Computed values

Compound	Symmetry	Case	measured	Method	Remark	Result
Tl2TeO4	I4/mmm	-	Tl2TeO4 (phase not stated): density 6.76 g/cm³ (291 K)	PBEsol	-	calculated density 8.837 g/cc; average distance from each atom to its closest neighbor 2.181 Å; lattice constant a 3.957 Å; average nearest-neighbor distance at the 9-coordinate Tl site 2.960 Å
InCuPdZr	F-43m	-	-	r²SCAN	-	volume 17.1 Å3/atom
Ag4TeO4S	P213	under 10 GPa pressure	-	PBEsol	-	volume 14.2 Å3/atom
WSiSe	P4/nmm	-	-	LDA	-	theoretical energy gap 0.00 eV
hexaindium heptasulfide	P21/m	(010) plane strained biaxially by -0.75%	unstrained In6S7 (P21/m): band gap 0.64 eV (single crystal, electrical conductivity and Hall coefficient against temperature)	HSE06	-	theoretical smallest valence-to-conduction band gap at the same k-point 0.747 eV
Zr4MoGa3	I4/mcm	at 16 GPa	-	HSE12s	-	density of states within about 0.4 eV of the Fermi energy 0.704 states/eV per atom
BiLi3O4	I4/mmm	-	-	SevenNet-0 (machine-learned potential)	-	stiffness matrix element C44 59.53 GPa; Poisson's ratio (Voigt–Reuss–Hill average) 0.185; longitudinal wave speed cL in a polycrystal 5.287 km/s; transverse wave speed cT in a polycrystalline solid 3.286 km/s; Debye characteristic temperature from elastic data 492.6 K
ordered PbSe0.8Te0.2	P-3m1	-	-	PET-OMat-S (machine-learned potential)	-	enthalpy of formation -0.45 eV/atom
Pt3Co2Rh2Ir	Fmmm	-	-	MACE-MPA-0 (machine-learned potential)	-	enthalpy of formation -0.01 eV/atom
Al3InP2Sb2	Cmm2	-	-	MACE-MPA-0 (machine-learned potential)	-	enthalpy of formation -0.28 eV/atom
cesium hexafluorobromate	R-3m	uniaxially strained by +1.5% along [0001]	unstrained CsBrF6 (R-3): volume 17.48 Å³/atom (diffraction)	HSE06	-	volume 20.0 Å3/atom
Co6RhIr3	P3m1	-	-	r²SCAN	doubtful: it includes the strain energy of another functional's geometry	enthalpy of formation 0.05 eV/atom